DFT results

Formula, Space group, Case, lab value, Theory, Remark, Result
SrTiGeO5, P21/c, -, -, HSE06+D3(BJ)-ATM, -, computed widest DOS gap near the Fermi level EF 4.588 eV; computed HOMO-LUMO energy gap ΔEHL 4.588 eV
NiPdSi2(010) slab, "P21/m, no. 11", t_film = 3.4 Å, -, PBE, -, mean nearest-neighbour (NN) spacing 2.229 Å; slab thickness d between the centres of the outermost atoms 1.510 Å; shortest interatomic distance 2.187 Å
Cu3Ni3Sn2, "Pm, no. 6", -, -, WC, -, average DOS within approximately ±0.4 eV of the Fermi level 0.534 states/eV per atom
ordered W0.5Mo0.5Se2, "Pmmn, no. 59", "2D form, 1-layer slab", -, HSE06@PBE, -, CBM depth below vacuum 3.37 eV
2H-CuInO2, -, -, CuInO2 (R-3m): volume 13.60 Å³/atom (diffraction), PBE, -, V/N 14.2 A^3/atom
rock-salt NbC, Fm-3m, "(001) surface, 17.8 Å film", NbC (Fm-3m): mean surface energy 2.35 J/m², SevenNet-0 (machine-learned potential), -, γ_surf 1.52 J/m2
InMg5, "P-62m, no. 189", "neutral point defect V_{Mg} (next to 2 In and 10 Mg), supercell size: 36 atoms, chemical potential limit: Mg-rich", -, PBEsol, -, defect formation energy 0.72 eV
HfSSe, "P3m1, no. 156", "2D form, 1-layer slab", -, LDA, -, computed minimum direct energy gap 1.540 eV
Hf2Se6Ti, "C2/m, no. 12", -, -, r²SCAN+D3(BJ), -, average DOS within approximately ±0.4 eV of the Fermi level 0.124 states/eV per atom
Al2As4In3N, "R3m, no. 160", -, -, PET-OMAD-S (machine-learned potential), -, bulk modulus B 66 GPa
BaHfLa2O6, "P21/c, no. 14", -, -, SevenNet-l3i5+D3(BJ) (machine-learned potential), -, formation energy -3.38 eV atom⁻¹
NbWTi2O8, Pm, "neutral O vacancy (site 4 of 8), 24-atom cell", -, PBEsol, -, average DOS within approximately ±0.4 eV of the Fermi level 0.373 states/eV per atom
LiNaO6Ta2, "R3, no. 146", -, -, PBEsol, -, "speed of sound (shear waves, polycrystal) 2.388 km/s; Debye temperature derived from elastic moduli 347.1 K"
Hf2S, P63/mmc, "neutral C interstitial, 24-atom cell", -, PBEsol, -, maximum host-atom displacement Δr_max 0.102 Å
As2Ga2In3P3, "Cm, no. 8", -, -, PBE, -, computed HOMO-LUMO energy gap ΔEHL 0.000 eV
tetragonal WSi2, I4/mmm, "neutral W vacancy, 27-atom cell", -, PBEsol, -, mean radial displacement of the defect's first coordination shell (positive outward) -0.031 Å; maximum host-atom displacement Δr_max 0.044 Å
LiRh2Si2, P4/mbm, "In substituting for Si, 1 in 12", -, r²SCAN+SOC, -, average DOS within approximately ±0.4 eV of the Fermi level 0.238 states/eV per atom
ordered In0.5Ga0.5Se, "R3m, no. 160", "2D form, 1-layer slab", -, PBE+D3(BJ), doubtful, ionization potential 5.84 eV
rock-salt ZrC, Fm-3m, "(001) surface, 7.1 Å film", -, r²SCAN, -, average DOS within approximately ±0.2 eV of the Fermi level 0.150 states/eV per atom
ordered SnS1.25Te0.75, "R3m, no. 160", -, -, PET-OMat-S (machine-learned potential), -, "stiffness matrix element C44 16.94 GPa; highest Gamma-point phonon wavenumber of the calculated cell 291.5 cm^-1; Poisson's ratio νH in the Hill approximation 0.292; vL (polycrystal) 3.334 km/s; speed of sound (shear waves, polycrystal) 1.806 km/s; Debye temperature derived from elastic moduli 196.9 K"
ordered FeS0.5Se0.5, "P4mm, no. 99", "2D form, 3-layer slab", -, rev-vdW-DF2, doubtful, mean nearest-neighbour (NN) spacing 2.194 Å; thickness d from the bottommost to the topmost atom 13.11 Å; mean interlayer d-spacing 5.248 Å
Al2S3(0001) slab, "R-3c, no. 167", t_film = 8.2 Å, -, PBEsol, -, γ_surf 0.15 J/m2
MgSe2Sr, "R-3m, no. 166", "point defect Br_{Se}, biaxially strained by -1.5% in the (0001) plane ({111} in cubic notation), 12.5% replaced by bromine", -, LDA, -, computed widest DOS gap near the Fermi level EF 2.286 eV; computed HOMO-LUMO energy gap ΔEHL 0.000 eV
antifluorite Na2S, Fm-3m, "(111) surface, 11.3 Å film", -, HSE03, -, ionization potential 4.55 eV
Co6IrPtRh4, "P1, no. 1", -, -, r²SCAN+rVV10, doubtful: it includes the strain energy of another functional's geometry, formation energy -0.01 eV atom⁻¹
Ta2WMo2, Fmmm, -, -, EAM (force field), -, bulk modulus B 244 GPa
As2Hf3S3(10-10) slab, "P-62m, no. 189", t_film = 12.3 Å, -, r²SCAN, doubtful: it includes the strain energy of another functional's geometry, γ_surf 1.44 J/m2
alpha-quartz SiO2, P3121, "(0001) surface, 5.5 Å film", SiO2 (amorphous): ionisation energy 9.4 eV, HSE06@PBE, -, ionization potential 9.61 eV
Si2CGe, P3m1, "(11-20) surface, 6.8 Å film", -, LDA, -, CBM depth below vacuum 4.57 eV
AsAuO4, "C2/c, no. 15", -, -, PBE, -, a 8.077 Å; b-axis lattice constant 6.382 Å; unit-cell edge length c 7.821 Å
WC-type NTa(11-20) slab, -, t_film = 5.9 Å, -, WC, -, average DOS within approximately ±0.2 eV of the Fermi level 0.555 states/eV per atom
Al5IrNi2Ru2, "P4mm, no. 99", -, -, LDA, doubtful: it includes the strain energy of another functional's geometry, formation energy -0.75 eV atom⁻¹